DFT results

CdHgSTe [R3m, rhombohedral], at 0.5 GPa
functional: MACE-MPA-0 (machine-learned potential)
atomic volume: 31.5 Å³/atom

VNbO4 [Cmmm], +1.2% uniaxial strain along [100]
functional: MACE-MPA-0 (machine-learned potential)
atomic volume: 11.7 Å³/atom

OZn [P4/nmm, tetragonal]
functional: LDA
atomic volume: 12.7 Å³/atom
expt.: OZn (P63mc): volume 11.90 Å³/atom (293 K, diffraction)

Co2MoRu4W [P-6m2, hexagonal], -1% biaxial strain in the (0001) plane
functional: PET-OMat-S (machine-learned potential)
atomic volume: 13.5 Å³/atom